First-principles data

crystal	symmetry	case	expt.	method	result
rhombohedral TiTe2	R3m	isolated sheet, 1 monolayer	-	rev-vdW-DF2	electron affinity 5.33 eV
Rh	Fm-3m	(111) surface, 10.9 Å film	work function 5.46 eV (single crystal, (111) face, recommended value from a review of measurements)	rev-vdW-DF2	work function 5.47 eV
tetragonal Na2PdH4	I4/mmm	-	-	RPBE	volume 14.2 Å³ per atom
tetragonal SrRuO3	I4/mcm	-	-	PBE	formation energy -1.80 eV per atom